Simulation summary

## Cu2GeHgS3Se (Cm)
r2SCAN results
elastic constant (C44): 36.9 GPa
elastic constant (C55): 37.0 GPa
elastic constant (C66): 17.4 GPa
elastic constant (C15): -1.3 GPa
elastic constant (C25): 0.5 GPa
elastic constant (C35): -0.7 GPa

## LaNiSi2 (Cmmm)
r2SCAN results
volume: 18 Å³ per atom

## CuS2Sc6Se3 (C2/m)
r2SCAN results
width of hyperbolic range: 0.00 eV
mean interband ε2 from 800 to 2500 nm: 27

## Cl6Cu2NiRb2 (P-1)
r2SCAN+U+rVV10 results
volume: 24 Å³ per atom

## O3ReSr (C2/m)
HSE06 results
calculated least direct gap: 1.84 eV
calculated band gap with spin-orbit coupling: 1.79 eV
calculated least direct gap with spin-orbit coupling: 1.79 eV

## CrKO7V2 (P2/c)
r2SCAN+U results
magnetic moment: 0.3 μB per atom

## BrHgLiS (Pmma)
r2SCAN+rVV10 results
mean Bader basin volume (Li): 3.8 Å³
mean Bader basin volume (Hg): 25.2 Å³
mean Bader basin volume (S): 32.3 Å³
mean Bader basin volume (Br): 40.1 Å³

## CCoLi2O7S (P2_1/m)
r2SCAN+U results
nearest neighbours (C–O): 1.26 Å
nearest neighbours (S–O): 1.47 Å
nearest neighbours (Li–O): 1.98 Å
nearest neighbours (Co–O): 2.06 Å

## Cu3Zn (I4/mmm)
r2SCAN results
permittivity at 633 nm (ε1): -15
permittivity at 633 nm (ε2): 2.4

## Ta2Ni9Ir (P-1)
r2SCAN results
formation energy: -0.2 eV per atom

## YRuSi2 (Pnma)
r2SCAN results
permittivity at 633 nm (ε1): -0.15
permittivity at 633 nm (ε2): 16

## ScZrTaO6 (P42nm)
r2SCAN results
volume: 12 Å³ per atom

## AuInGa (P4/nmm)
r2SCAN results
calculated band gap with spin-orbit coupling: 0.00 eV

## Ba4Br10Pb (Immm)
r2SCAN+rVV10 results
electron density of states mass: 2.1 m_e
effective density of conduction states at 300 K: 7.4e+19 per cm³
distance to the next conduction band: 0.48 eV
hole mass: 1.3 m_e
hole density of states mass: 3.9 m_e
effective density of valence states at 300 K: 1.9e+20 per cm³

## In3NbPt12 (P4/mmm)
r2SCAN results
formation energy: -0.5 eV per atom

## CaAl2Ge2 (P63/mmc)
r2SCAN results
electrons per atom (filled shells, Al 3p): 1.9
band centre from the Fermi level (filled shells, Al 3p): -4.78 eV
electrons per atom (filled shells, Ge 4s): 1.4
band centre from the Fermi level (filled shells, Ge 4s): -8.84 eV
electrons per atom (filled shells, Ge 4p): 3.5
band centre from the Fermi level (filled shells, Ge 4p): -2.97 eV

## Ga2La8Pt (C2/m)
r2SCAN results
permittivity at 633 nm (ε1): -7.9
permittivity at 633 nm (ε2): 25

## Ca2CeHfP4 (P2/m)
r2SCAN results
field gradient Vzz (Hf): -5.39 ×10²¹ V/m²
field gradient's asymmetry (Hf): 0.09
quadrupole coupling size (Hf): 439 MHz
highest NQR line (Hf): 94.0 MHz

## NH4(C2HO4)(C2H2O4)·2H2O (P-1)
HSE06 results
calculated band gap: 5.0 eV
measured: optical gap 4.01 eV

## C13H14AgClN2O4S2 (P-1)
r2SCAN+rVV10 results
nearest neighbours (C–H): 1.08 Å
nearest neighbours (C–N): 1.34 Å
nearest neighbours (O–Cl): 1.44 Å
nearest neighbours (C–S): 1.74 Å
nearest neighbours (Ag–N): 2.18 Å

## CsH3KNa (P2_1/m)
r2SCAN results
hole mass (at 11° from [101]): 1.4 m_e
hole mass (at 8° from [10−1]): 2.0 m_e
hole mass (along b): 2.0 m_e

## Rb4Re6S13 (C2/c)
r2SCAN+rVV10 shifted to the HSE06 gap results
refractive index at 589 nm (along b): 2.85
refractive index at 589 nm (nearly perpendicular to the bc plane): 2.88
refractive index at 589 nm (at 5° from c): 3.02

## IrLa2O2P2Ru (P-4m2)
r2SCAN results
colour CIELAB (L*): 69
colour CIELAB (a*): -2
colour CIELAB (b*): 6
colour CIELAB (C*): 6

## AgSnZr (P6_3mc)
r2SCAN results
electrons per atom (filled shells, Zr 4d): 3.2
band centre from the Fermi level (filled shells, Zr 4d): -2.14 eV
electrons per atom (filled shells, Ag 4d): 9.7
band centre from the Fermi level (filled shells, Ag 4d): -5.85 eV
electrons per atom (filled shells, Sn 5s): 1.4
band centre from the Fermi level (filled shells, Sn 5s): -8.44 eV